compound	symmetry	case	experiment	functional	remark	result
NiMn	R3̄m, #166	-	-	DFT (PBEsol)	doubtful	density 9.170 g/cm³; mean distance to the nearest neighbour 2.422 Å; lattice constant a 2.422 Å; lattice constant c 12.15 Å; mean distance from the Mn site to its 12 nearest neighbours 2.442 Å
Ge₅SnSiC₅	Pm, #6	+1% [010] uniaxial strain	-	DFT (PBEsol)	-	volume 14 Å³ per atom
CdGeN₂	P3m1, #156	-	-	RPBE	-	lowest optical phonon at the zone centre (negative if imaginary) 75.13 cm⁻¹
CsGeClI₂	Pmmm, #47	-	-	PET-OMAD-S (machine-learned potential)	-	energy of formation -1.1 eV per atom
orthorhombic TiNiSi	Pnma	at 6 GPa	TiNiSi (Pnma) at ambient pressure: volume = 13.19 Å³/atom (diffraction)	PET-MAD-S 1.6 (machine-learned potential)	-	volume 13 Å³ per atom
TiVS₄	P3̄m1, #164	keeping the TiSnS₄ lattice	-	DFT (PBE)	doubtful	density of states within about 0.2 eV of the Fermi level 0.391 states/eV per atom; spin polarisation near the Fermi level 81.82 %
Li₈GeO₆	R3̄, #148	biaxially strained by -0.8% in the (0001) plane	unstrained Li8GeO6 (P63cm): volume = 9.37 Å³/atom (diffraction)	PET-OMat-S+D3(BJ) (machine-learned potential)	-	volume 8 Å³ per atom
HfPd₅	F4̄3m, #216	-	-	DFT-LDA	-	density of states within about 0.2 eV of the Fermi level 0.724 states/eV per atom
Fe₆Zn₂BN	P4/mmm, #123	-	-	MACE-MPA-0 (machine-learned potential)	-	volume 11 Å³ per atom
HfWS2Se2	P3m1	-	-	r2SCAN meta-GGA	-	density of states within about 0.4 eV of the Fermi level 0.129 states/eV per atom
EuZnSiSe₄	Ama2, #40	biaxially strained by +0.5% in the (010) plane	-	PET-OMat-S (machine-learned potential)	-	energy relative to the unstrained cell 0.268 meV/atom; mean in-plane stress, positive in tension 0.308 GPa
SrPbTi₂O₆	Fm3̄m, #225	-	-	r2SCAN meta-GGA	doubtful: it includes the strain energy of another functional's geometry	energy of formation -3.0 eV per atom
Ba2SnPbO6	P4/mmm	-	-	vdW-DF-C09	-	energy of formation -2.2 eV per atom
Mn₂PBr	P3m1, #156	-	-	DFT-LDA	doubtful: it includes the strain energy of another functional's geometry	energy of formation 0.1 eV per atom
KLuS₂	R3̄m, #166	external pressure of 0.5 GPa	-	HSE06@PBE	-	calculated smallest direct gap 4.322 eV
Ga₄AlSb₅	I4̄, #82	-	-	PET-OMat-S (machine-learned potential)	-	elastic constant C44 37.90 GPa; Poisson's ratio (Hill average) 0.235; Vickers hardness (empirical estimate) 4.540 GPa; longitudinal speed of sound in a polycrystal 4.145 km/s; transverse speed of sound in a polycrystal 2.440 km/s; elastic Debye temperature 258.9 K
CrVO4-type PVO₄	-	under biaxial strain of -2.25% in the (001) plane, other dimensions fixed	-	DFT (PBEsol)	-	net moment 0.3 μB per atom
ScCu2AlO4	P2/m	-	-	DFT (PBE)	doubtful	hole mass (harmonic mean over directions) 1.260 m_e
BiSbS₃	-	sheet, +1.5% in-plane uniaxial strain perpendicular to the shortest lattice vector	-	DFT-LDA	doubtful	electron affinity 5.4 eV
HgAlO2	R-3m	at 4 GPa	-	DFT (PBEsol)	-	lattice constant a 2.860 Å; lattice constant c 19.05 Å; density 9.584 g/cm³; mean distance to the nearest neighbour 2.124 Å; shortest distance from Al to its first shell of neighbours 1.913 Å; longest distance from Al to its first shell of neighbours 1.913 Å
TiHfN2	P-6m2	-	-	PET-OMat-S (machine-learned potential)	-	energy of formation -1.7 eV per atom
LaBiAl2O6	I-42m	at 1.5 GPa	-	DFT (PBE)	-	mean electron mass 0.31 electron masses
Mg₂Zn₃O₅	R3m, #160	external pressure of 6 GPa	-	DFT (PBE)	-	volume 12 Å³ per atom
LuY₂O₄Cl	P4/mmm, #123	external pressure of 6 GPa	-	DFT (PBE)	-	lattice constant a 3.801 Å; lattice constant c 8.474 Å; density 6.132 g/cm³; mean distance to the nearest neighbour 2.299 Å; shortest distance from O to its first shell of neighbours 2.125 Å; longest distance from O to its first shell of neighbours 2.316 Å
RuMo	P6̄m2, #187	keeping the RuIr lattice	-	DFT-LDA	-	resistivity times mean free path, ρλ (in the basal plane) 5.018 10⁻¹⁶ Ω m²; resistivity times mean free path, ρλ (along c) 6.431 10⁻¹⁶ Ω m²
Fe₂Co₃Ni₃	P4mm, #99	-2.25% [110] uniaxial strain	-	DFT (PBEsol)	-	calculated band gap 0.0 eV
InGa₅N₆	R3, #146	-	-	PBE+D3(BJ)	-	calculated smallest direct gap 1.283 eV
CoNiAl₂	P4/mmm, #123	biaxially strained by +1.2% in the (100) plane	-	EAM (force field)	-	volume 12 Å³ per atom
rock-salt LiCl	-	+0.8% [001] uniaxial strain	unstrained LiCl (NaCl structure, Fm-3m): band gap = 9.5 eV (approximate value)	HSE06@PBE	-	calculated smallest direct gap 7.834 eV
HfV₂O₆	C222, #21	-	-	DFT (PBE)	-	longest distance from O to its first shell of neighbours 1.950 Å
Cd₄HgS₅	I4̄m2, #119	[100], [001] shear strain component = +1.5%	-	r2SCAN meta-GGA	-	calculated smallest direct gap 0.875 eV
Heusler MnNi₂Ge	-	+3% [001] uniaxial strain	-	optB88-vdW	-	density of states within about 0.2 eV of the Fermi level 0.688 states/eV per atom; mean Fermi velocity 3.859 10⁵ m/s; spin polarisation near the Fermi level -26.01 %; largest spin moment on one atom 3.254 μB